Calculated properties

formula, symmetry, case, method, remark, net magnetization [Bohr magnetons per atom], experimental value
Ni2HgO4, No. 227, -, DFT-r2SCAN, -, 0.3, -
RbCo2Se2, I4/mmm, on the lattice of CsCo2Se2, PBEsol+SOC, -, 0.4, -
Al2TiLa3O9, No. 164, +3% biaxial strain in the (11-20) plane, DFT-HSE06, -, 0.1, -
NbTa4CrSi6, No. 10, -, HISS, -, 0.2, -
Sr3Ru2O7 (bilayer strontium ruthenate), No. 139, -2.4% biaxial strain in the (001) plane, DFT-r2SCAN, -, 0.3, -
Ti2LuYO6, No. 164, on the lattice of YLuAl2O6, DFT-PBEsol, -, 0.0, -
Au2V, No. 63, -, DFT-PBEsol, -, 0.0, -
NiZnO2, No. 47, -, MN15, -, 0.0, -
MoCdF6, No. 148, on the lattice of MgMoF6, DFT-PBEsol, -, 0.2, -
VBiCl6, No. 148, +1% uniaxial strain along [0001], DFT-r2SCAN, -, 0.2, -
Ir2Ca5BaO12, No. 1, -, DFT-r2SCAN, -, 0.3, -
CoNi4Pt5, No. 123, +5.4% shear strain between [110] and [001], DFT-PBEsol, -, 0.6, -
V2ZnMg3O8, No. 166, -, DFT-PBEsol, -, 0.1, -
Al3CuPtCo, No. 25, -, DFT-HSE06, -, 0.3, -
Pt2Co4Fe2Mn, No. 156, "+2% biaxial strain in the (0001) plane, other dimensions held", HISS, "doubtful: the cells may be in different spin or electronic states, so their differences needn't come from the stated change", 2.2, -
AlCo2, No. 194, -, PBEsol+SOC, -, 0.6, -
MnAl (manganese aluminum), No. 123, -1.5% uniaxial strain along [001], MS-PBEl, -, 1.2, -
Ir3CoGe2, No. 156, -, OFR2, -, 0.2, -
Al2Mn2Ba, No. 139, on the lattice of BaMn2Sn2, HSE12, -, 0.0, -
MoFe2Pt3, P4/mmm, "-2.4% biaxial strain in the (001) plane, other dimensions held", BLYP, -, 1.0, -
Fe2NiSe4, No. 12, -2.25% biaxial strain in the (001) plane, LDA+SOC, -, 0.5, -
PdPtRhCr, No. 99, +3% biaxial strain in the (100) plane, DFT-r2SCAN, -, 0.0, -
Pt3Co, No. 129, -, DFT-HSE06, doubtful: it relaxed to a cell whose proportions differ from the given one's by over 8%, 0.9, Co0.25Pt0.75 (Pm-3m): saturation moment per atom 0.61 μB
CuPd5Ti2, No. 139, on the lattice of Mn2Pd5Cu, DFT-PBEsol, -, 0.1, -
CrRb2Cl2Br2, No. 139, spins alternating (001) planes, MVS, -, 0.0, -
SnMn3, No. 223, on the lattice of V3Sn, DFT-HSE06, -, 2.9, -
Cr3Zr4C2N5, No. 160, -, DFT-r2SCAN, -, 0.6, -
FeCo, No. 164, -, DFT-r2SCAN, not the ground state, 2.2, FeCo (Pm-3m): saturation moment per atom 2.42 μB (ordered alloy)
InPt2U2, No. 127, -, rev-vdW-DF2+SOC, not the ground state, 0.5, -
MoTa2O6, No. 162, -, DFT-r2SCAN, -, 0.4, -
Ni3Rh2, No. 71, -1.5% biaxial strain in the (001) plane, DFT-PBEsol, doubtful, 0.2, -
CoFeReGe, No. 216, -, DFT-PBEsol, -, 0.9, -